Simulation summary

According to HSE06, KTaB2O6 (Pmn21) has a high-frequency dielectric constant of 2.92, an index of refraction of 1.71, a birefringence of 0.021, a below-gap reflectance of 0.068 and an electronic polarizability of 12.5 Å³ per formula unit.
According to PBEsol+U, BaRu2O6 (P-31m) has a high-frequency dielectric constant of 8.01, an ε_ionic of 10.9, an index of refraction of 2.83, a birefringence of 1.120, a below-gap reflectance of 0.228 and an electronic polarizability of 22.1 Å³ per formula unit.
According to HSE06, cubic ZrW2O8 (P213) has a high-frequency dielectric constant of 3.18, an index of refraction of 1.78, a birefringence of 0.000, a below-gap reflectance of 0.079 and an electronic polarizability of 19.6 Å³ per formula unit.
At the r2SCAN+U and HSE06 level, CoO (R-3m) shows a high-frequency dielectric constant of 4.91, an ε_ionic of 8.75, an index of refraction of 2.22, a birefringence of 0.012, a below-gap reflectance of 0.143 and an electronic polarizability of 2.61 Å³ per formula unit. Measurements on CoO (Fm-3m) find a refractive index of 2.3 (at 589 nm). Measurements on CoO (rocksalt, paramagnetic, Fm-3m) find an electronic permittivity of 5 (single crystal, 300 K, infrared reflectivity fit up to 2000 cm-1).
According to HSE06, SnP2S6 (R3) has a high-frequency dielectric constant of 5.84, an index of refraction of 2.42, a birefringence of 0.440, a below-gap reflectance of 0.172 and an electronic polarizability of 30.0 Å³ per formula unit. Measurements on it find an electronic permittivity of 4.551 (single crystal, along c, constant term A).
At the r2SCAN level, NaBa4Bi3O12 (Im-3m) (remark: has imaginary modes) shows a high-frequency dielectric constant of 4.65, an index of refraction of 2.16, a birefringence of 0.000, a below-gap reflectance of 0.134, an electronic polarizability of 41.1 Å³ per formula unit and a wavenumber of the highest-lying longitudinal polar phonon of 675 cm⁻¹.
According to HSE06, TmCrO3 (Pnma) has a high-frequency dielectric constant of 4.57, an index of refraction of 2.14, a birefringence of 0.040, a below-gap reflectance of 0.131 and an electronic polarizability of 6.89 Å³ per formula unit.
According to r2SCAN, La(SeO3)F (P-1) has a high-frequency dielectric constant of 2.81, an ε_ionic of 5.86, an index of refraction of 1.68, a birefringence of 0.208, a below-gap reflectance of 0.064 and an electronic polarizability of 10.4 Å³ per formula unit.
At the HSE06 level, alpha-CdSO4 (Pmn21) shows a high-frequency dielectric constant of 2.85, an index of refraction of 1.69, a birefringence of 0.010, a below-gap reflectance of 0.066 and an electronic polarizability of 6.70 Å³ per formula unit.
According to r2SCAN and r2SCAN+rVV10, Rb2SnAs2 (Ibam) has a high-frequency dielectric constant of 5.83, an ε_ionic of 4.62, an index of refraction of 2.41, a birefringence of 0.572, a below-gap reflectance of 0.172 and an electronic polarizability of 26.4 Å³ per formula unit.
According to r2SCAN and r2SCAN+rVV10, BiNbF10 (P-1) has a high-frequency dielectric constant of 2.35, an ε_ionic of 4.34, an index of refraction of 1.53, a birefringence of 0.022, a below-gap reflectance of 0.044 and an electronic polarizability of 13.1 Å³ per formula unit.
At the r2SCAN+U and HSE06 level, Ni(VO)2(PO4)2 (P21/c) shows a high-frequency dielectric constant of 3.66, an ε_ionic of 5.08, an index of refraction of 1.91, a birefringence of 0.159, a below-gap reflectance of 0.098 and an electronic polarizability of 18.9 Å³ per formula unit.